Computed values

formula; space group; case; experimental value; functional; remark; result
SnSi3O8; C2; at 9 GPa; -; PBEsol; -; hole conductivity effective mass (directional harmonic mean) 2.132 m_e
CdZnSSe; R3m; -; -; GLLB-SC; -; hole conductivity effective mass (directional harmonic mean) 0.322 m_e
CrAl3 intermetallic; Pm-3m; -; -; PBE; -; "theoretical density 3.717 g/cc; mean NN distance 2.759 Å; cell parameter a 3.902 Å; mean distance d_avg of the 12 nearest atoms from the Al site 2.759 Å"
Ni2HgSn intermetallic; P6mm; -; -; PBE; -; formation energy per atom -0.02 eV/atom
sodium zinc phosphide (NaZnP); P4/nmm; uniaxial strain ε = -1.5% along [001]; -; PBEsol; without LO-TO splitting; highest optical phonon frequency at Γ 300 cm⁻¹
In2Sb2PAs3; Pmm2; +2.25% shear strain between [010] and [001]; -; PBEsol; -; "energy relative to the unstrained structure 0.368 meV atom⁻¹; shear stress 0.190 GPa"
cobalt palladium nickel germanide (CoPd2NiGe4); Pm; under biaxial strain of -1.5% in the (001) plane; -; MACE-MPA-0 (machine-learned potential); -; atomic volume 14.7 Å³ per atom
lithium tantalum niobium oxide (Li2TaNbO6); R3; shear strain of +1.12% between the [11-20] and [0001] directions; -; MACE-MPA-0 (machine-learned potential); -; "energy relative to the unstrained structure 0.274 meV atom⁻¹; shear stress 0.719 GPa"
BiInS2Te; Imm2; -; -; PBE; -; CBM effective mass 0.91 m_e
PtGe4; P4/nbm; -; -; MACE-MPA-0 (machine-learned potential); -; "G_Hill 23.05 GPa; E_VRH 63.09 GPa; elastic tensor component C11 108.7 GPa; elastic tensor component C12 59.84 GPa; elastic tensor component C13 71.76 GPa; elastic tensor component C33 96.74 GPa"
tungsten molybdenum telluride (W3MoTe8); Pmm2; -; -; MACE-MPA-0+D3(BJ) (machine-learned potential); -; atomic volume 24.7 Å³ per atom
famatinite Ga3AlAs4; -; uniaxial strain ε = +3% along [100]; -; MACE-MPA-0 (machine-learned potential); without LO-TO splitting; highest optical phonon frequency at Γ 324 cm⁻¹
hafnium zirconium oxide (HfZr3O8); P-4m2; under biaxial strain of +1.6% in the (110) plane; -; SevenNet-0 (machine-learned potential); -; "energy relative to the unstrained structure 5.858 meV atom⁻¹; average in-plane stress (tensile positive) 4.888 GPa"
w-BN; P6_3mc; [1-100] axis strained by +2%, remaining dimensions unchanged; BN (hexagonal layered, P63/mmc): smallest direct gap = 6.36 eV (film, 300 K, photocurrent excitation spectroscopy); GFN1-xTB (tight binding); -; calculated direct band gap 9.147 eV
indium gallium phosphide (In2GaP3); P3m1; -; -; PBEsol; -; formation energy per atom -0.25 eV/atom
PbSnSeTe; P4/mmm; under biaxial strain of -3% in the (001) plane; -; PBEsol; -; calculated bandgap 0.00 eV
bronze-phase TiO2; -; -; TiO2 (phase not stated): formation enthalpy = -944.7 kJ/mol (298 K); LDA; -; formation energy per atom -3.53 eV/atom
yttrium niobium oxide (YNbO4); P2/c; -; YNbO4 (C2/c): volume = 12.22 Å³/atom (diffraction); MACE-MPA-0 (machine-learned potential); -; atomic volume 12.7 Å³ per atom
tantalum molybdenum silicide (Ta3Mo5Si8); Pmm2; -; -; PBE; -; "theoretical density 8.434 g/cc; mean NN distance 2.556 Å; cell parameter a 3.052 Å; b lattice parameter 7.470 Å; c-axis length 10.77 Å; mean distance d_avg of the 12 nearest atoms from the Mo site 2.808 Å"
InAlS3; R32; -; -; PBE+D3; -; CBM effective mass 0.13 m_e
lead titanium tin oxide (Pb2TiSnO6); I4mm; under biaxial strain of -0.5% in the (001) plane; -; PBEsol; -; out-of-plane strain normal to (001) 0.538 %
TaAl intermetallic; Cmmm; -; -; PET-OMAD-S (machine-learned potential); doubtful: it relaxed to a cell whose proportions differ from the given one's by over 8%; lowest optical-branch frequency at the BZ center (negative for an imaginary mode) 223.6 cm⁻¹
strontium zinc phosphide (SrZn2P2); P-3m1; -; -; SevenNet-0 (machine-learned potential); -; atomic volume 20.9 Å³ per atom
CrZnTe2; R-3m; -; -; WC; not the ground state; total magnetic moment per atom 0.84 μB per atom
GeHfO3; Amm2; at 3 GPa; -; PBE; -; "cell parameter a 4.017 Å; b lattice parameter 5.777 Å; c-axis length 6.018 Å; theoretical density 7.113 g/cc; mean NN distance 1.966 Å; shortest center-to-vertex distance in the O coordination polyhedron 1.918 Å"
hexagonal diamond (C); -; -; C (diamond, Fd-3m): bulk modulus = 433 GPa; r2SCAN; -; compression modulus 451 GPa
magnesium zinc telluride (MgZnTe2); P-4m2; -; -; PBE; -; "theoretical density 4.479 g/cc; mean NN distance 2.724 Å; cell parameter a 4.474 Å; c-axis length 6.388 Å; mean distance d_avg of the 4 nearest atoms from the Mg site 2.801 Å"
zirconium titanium oxide (ZrTiO4); P-4m2; -; ZrTiO4 (alloy, Pbcn): band gap = 3.65 eV (diffuse reflectance at room temperature); HSE06; -; calculated bandgap 3.97 eV
Mo; Im-3m; -; bulk modulus = 272.5 GPa (bcc); BLYP; -; compression modulus 235 GPa
FeZn13; C2/m; +1% biaxial strain in the (001) plane; unstrained FeZn13 (C2/m): volume = 14.66 Å³/atom (293 K, diffraction); PBEsol; -; atomic volume 13.9 Å³ per atom
tungsten molybdenum nitride (WMoN2); P3m1; P3m1 atomic arrangement with 12% mixed pairs; -; PET-OMat-S (machine-learned potential); -; relative energy vs. the P3m1 ordering with 6% heteroatomic pairs 20.80 meV atom⁻¹
Lu4PN3; Pm-3m; -; -; PET-MAD-S 1.6 (machine-learned potential); -; formation energy per atom -1.76 eV/atom